DFT (PBEsol) predicts that Zn3Pb in No. 221 has a crystal density of 8.898 g/cc, an average nearest-neighbour interatomic distance of 2.986 Å, a cell length a of 4.222 Å, an average distance d_avg from Pb to the 12 nearest atoms of 2.986 Å and an average distance d_avg from Zn to the 12 nearest atoms of 2.986 Å.
DFT (r2SCAN) predicts that HfWN2 in No. 187 (remark: doubtful: it includes the strain energy of another functional's geometry) has a formation enthalpy of -1.01 eV per atom.
DFT-LDA gives a (0 0 1)-oriented surface of TaNb2C3 in No. 139 (6.7 Å thin film) a calculated bandgap of 0.00 eV.
DFT (r2SCAN) predicts that the (100) surface of TiNiGe2 in Pmn21 (3.9 Å film) has a density of states N(E) averaged over approximately EF ± 0.2 eV of 0.465 states/eV per atom.
DFT-LDA gives a (11-20)-oriented surface of Cr2SbTe in No. 187 (4.0 Å thin film) a net spin moment of 1.65 μB/atom.
DFT-LDA gives Fe2Ni3 in No. 12 a density of states N(E) averaged over approximately EF ± 0.2 eV of 1.129 states/eV per atom and a maximum spin magnetic moment on a single atom of 2.339 μ_B.
MACE-MPA-0 (machine-learned potential) gives Cd2Zn4S3TeSe2 in No. 8 a transverse elastic wave velocity in the polycrystal of 2.014 km/s and a Debye temperature (elastic) of 230.6 K.
DFT (PBEsol) predicts that SnGe2W3O15 in No. 8 has an average distance d_avg from Sn to the 5 nearest atoms of 2.085 Å and an average distance d_avg from Ge to the 5 nearest atoms of 1.883 Å.
DFT (PBE) predicts that BaCaRu2O6 in Fm-3m has a Poisson's ratio (Hill) of 0.289, a longitudinal wave speed cL in a polycrystal of 6.468 km/s, a transverse elastic wave velocity in the polycrystal of 3.526 km/s and a Debye temperature (elastic) of 503.0 K.
AM05 gives TaMoGe2Si2 in No. 109 a formation enthalpy of -0.41 eV per atom.
optB88-vdW gives a (001) film of NbH (about 8 Å thick, with Cl for the outermost H) a density of states N(E) averaged over approximately EF ± 0.2 eV of 1.077 states/eV per atom.
DFT-LDA predicts that a neutral monovacancy (site 1 of 2) in R8 germanium (32-site supercell, all Δμ = 0 relative to the elemental phases) (remark: doubtful: it includes the strain energy of another functional's geometry) has a defect formation energy of 1.71 eV.
DFT (PBEsol) gives a (0 0 1)-oriented surface of sodium lanthanum oxide in No. 141 (14.2 Å thin film) an average nearest-neighbour interatomic distance of 2.384 Å, a film thickness t from the outermost nuclear positions of 11.31 Å and a smallest interatomic separation of 2.310 Å.
hybrid DFT (HSE06) gives a (11-20)-oriented surface of ordered PbS0.5Se0.5 in No. 166 (8.6 Å thin film) a calculated bandgap of 1.89 eV. As measured, bulk PbS0.5Se0.5 (alloy, Fm-3m) has a band gap of 0.33 eV (300 K).
DFT (PBE) gives the (11-20) surface of CdSiAs2 in R3m (8.3 Å film) an ionization potential of 4.87 eV.
DFT (PBE) predicts that LiGeSi in No. 160 has a cell length a of 3.871 Å, a unit-cell edge length c of 13.32 Å, a crystal density of 3.103 g/cc, an average nearest-neighbour interatomic distance of 2.524 Å and a smallest interatomic separation of 2.435 Å.
HSE06@PBE predicts that a (1 0 0)-oriented surface of InGa2P2As in No. 44 (4.0 Å thin film) has a calculated minimum direct band gap of 2.524 eV.
DFT (PBEsol) gives a (0 0 1)-oriented surface of ordered NiGe0.5Si0.5 in No. 11 (17.0 Å thin film) an average nearest-neighbour interatomic distance of 2.288 Å, a film thickness t from the outermost nuclear positions of 15.89 Å and a smallest interatomic separation of 2.250 Å.
DFT (PBEsol) gives a neutral Ti vacancy in Cu4TiP2As2 in P4/mmm (36-atom cell) a density of states N(E) averaged over approximately EF ± 0.4 eV of 0.396 states/eV per atom.
HSEsol gives a sheet of Bi3SbSe2Te4 in Cm (2 layers) a calculated bandgap of 0.74 eV.
PET-MAD-S 1.6 (machine-learned potential) gives a (1 1 0)-oriented surface of cubic indium(III) nitride (3.5 Å thin film) a specific surface energy of 1.27 J m⁻².
PET-OMat-S+D3(BJ) (machine-learned potential) gives Na4MgTe2Cl2 in No. 139 a single-crystal elastic constant C44 of 13.58 GPa, a Poisson's ratio (Hill) of 0.262, a longitudinal wave speed cL in a polycrystal of 4.106 km/s, a transverse elastic wave velocity in the polycrystal of 2.332 km/s and a Debye temperature (elastic) of 265.0 K.
SevenNet-l3i5 (machine-learned potential) predicts that a neutral oxygen vacancy in a sheet of stannous oxide (36-atom cell, O-rich growth conditions) has a defect formation energy of 3.92 eV.
DFT (PBE) predicts that a (1 0 0)-oriented surface of titanium monosilicide in No. 65 (7.2 Å thin film) has a density of states N(E) averaged over approximately EF ± 0.2 eV of 0.681 states/eV per atom.
DFT (PBEsol) gives the (11-20) surface of Si3Ge2Sn in P3m1 (8.1 Å film, hydrogen-capped) an ionization potential of 4.55 eV.
revPBE gives MoB4 in Immm (remark: doubtful: it includes the strain energy of another functional's geometry) a formation enthalpy of -0.17 eV per atom.
PBE+D3(BJ) predicts that a sheet of B2S2Te in No. 164 (1 monolayer) has a cleaving energy of 0.44 J m⁻².
MACE-MPA-0 (machine-learned potential) gives a neutral monovacancy in fcc gold (27-site supercell, all Δμ = 0 relative to the elemental phases) a defect formation energy of 0.45 eV. As measured, Au (fcc, Fm-3m) has a vacancy formation energy of 0.94 eV (monovacancy, quenching).
RPBE gives a neutral native carbon interstitial in Al4HfZrC5 in No. 160 (supercell size: 33 atoms) a density of states N(E) averaged over approximately EF ± 0.4 eV of 0.121 states/eV per atom.
PET-OMAD-S (machine-learned potential) predicts that ordered AlAs0.25Sb0.75 in No. 160 has a single-crystal elastic constant C44 of 25.82 GPa, a Poisson's ratio (Hill) of 0.272, a Vickers hardness HV from an empirical formula of 4.390 GPa, a longitudinal wave speed cL in a polycrystal of 4.734 km/s, a transverse elastic wave velocity in the polycrystal of 2.652 km/s and a Debye temperature (elastic) of 291.1 K.
DFT (PBE) predicts that a (0 1 0)-oriented surface of PtPd2Hg in No. 12 (8.7 Å thin film) has a density of states N(E) averaged over approximately EF ± 0.2 eV of 1.148 states/eV per atom.
r2SCAN+D4 gives a sheet of lithium hydroxide in No. 129 (number of layers: 3) an ionization potential of 5.23 eV.